According to rVV10, PbAl2HfO6 [I-42m] (at 20 GPa) has a volume of 9.8 Å³ per atom.

At the PET-OMAD-S (machine-learned potential) level, Al1 B1 N2 [R3m] shows a formation energy of -1.06 eV per atom.

According to DFT-PBEsol, Ir1 O4 Ta1 [P2₁/c] (pressure: 15 GPa) (remark: doubtful: the gap is so narrow that the bands may be inverted) has a hole mass (harmonic mean over directions) of 0.948 m_e.

According to DFT-PBEsol, Ga2 Hg2 Mn1 [Fmmm] (remark: not the ground state) has a density of states within about 0.2 eV of the Fermi level of 0.525 states/eV per atom, a spin polarisation near the Fermi level of -82.00 % and a largest spin moment on one atom of 1.303 μB.

At the rVV10 level, Ge2 Lu2 O5 [P-3m1] shows a volume of 14.5 Å³ per atom.

According to DFT-PBE, ordered In₀.₂₅Ga₀.₂₅Al₀.₅N [P-4m2] has a hole mass (harmonic mean over directions) of 0.442 m_e.

According to LDA (VWN), Hf2 N7 Ti5 [C2/m] (C2/m configuration, 48% heteroatomic pairs) (remark: doubtful: it includes the strain energy of another functional's geometry) has an energy relative to the C2/m order with 52% unlike pairs of -1.274 meV/atom.

At the rev-vdW-DF2 level, ordered PtS₀.₇₅Se₁.₂₅ [P3m1] (+3% [0001]/[1-100] shear strain) shows a mean distance to the nearest neighbour of 2.479 Å, a shortest distance from Se to its first shell of neighbours of 2.506 Å and a longest distance from Se to its first shell of neighbours of 2.529 Å.

At the LDA (VWN) level, Ni3 Pb2 [R-3m] shows a density of states within about 0.2 eV of the Fermi level of 0.710 states/eV per atom.

At the PET-OMat-S+D3(BJ) (machine-learned potential) level, Al2 B1 Ga2 P5 [R3m] shows a formation energy of -0.32 eV per atom.

At the DFT (LDA) level, GaInO3 [Cm] (remark: doubtful: it includes the strain energy of another functional's geometry) shows a formation energy of -1.93 eV per atom.

At the rSCAN level, Cr2PAs [P-6m2] shows a density of states within about 0.2 eV of the Fermi level of 0.533 states/eV per atom, a mean Fermi velocity of 4.470 10⁵ m/s, a spin polarisation near the Fermi level of 40.15 % and a largest spin moment on one atom of 2.640 μB.

According to DFT-r2SCAN, B2 YZn [Pm-3m] has a density of states within about 0.2 eV of the Fermi level of 0.899 states/eV per atom and a mean Fermi velocity of 3.883 10⁵ m/s.

According to rev-vdW-DF2, WMoS2Se2 [P-6m2] (-3.6% biaxial strain in the (0001) plane) has a lowest optical phonon at the zone centre (negative if imaginary) of 26.33 cm⁻¹.

As measured, S1 Se1 W1 (P3m1) has an optical gap of 1.84 eV (film, 1 layer, photoluminescence band centre). At the DFT-PBE level, S1 Se1 W1 [P-3m1] shows a calculated band gap of 0.86 eV.

At the DFT (LDA) level, Ag1 In1 O1 [P-42m] shows a density of states within about 0.4 eV of the Fermi level of 0.215 states/eV per atom.